Simulation summary

With vdW-DF3-opt2, we obtain for CdBi4Se7 (space group P-3m1) a V/N of 27.7 Å³ per atom.
With r²SCAN+rVV10, we obtain for NiMg2H4 (space group I-42m) a V/N of 9.7 Å³ per atom. In the lab, NiMg2H4 (C2/m) shows a volume of 9.81 Å³/atom (diffraction).
With r²SCAN+rVV10, we obtain for Ti2NaKO5 (space group Cm) a V/N of 14.6 Å³ per atom.
With DFT-LDA, we obtain for Sn3Pt2NiMg3 (space group I-4m2) a V/N of 19.3 Å³ per atom.
With r²SCAN+rVV10, we obtain for Mo2BaAs2 (space group Amm2) a V/N of 25.7 Å³ per atom.
With DFT (r2SCAN), we obtain for Ti6CO2 (space group P-31m) a V/N of 12.4 Å³ per atom.
Calculations on CaSnSb2 (space group P4/mmm) with DFT (PBEsol) yield a V/N of 29.6 Å³ per atom.
Calculations on SnPbNb6 (space group Pm-3) with DFT (r2SCAN) yield a V/N of 18.9 Å³ per atom.
Calculations on MoOsB4 (space group P-6m2) with DFT (r2SCAN) yield a V/N of 9.2 Å³ per atom.
Calculations on HgMoO4 (space group I41/a) with r²SCAN+D4 yield a V/N of 12.9 Å³ per atom. As measured, HgMoO4 (C2/c) has a volume of 13.58 Å³/atom (diffraction).
With DFT (r2SCAN), we obtain for La2RuCuH2 (space group R3m) a V/N of 18.5 Å³ per atom.
With r²SCAN+rVV10, we obtain for PdK2C2 (space group P-3m1) a V/N of 23.3 Å³ per atom.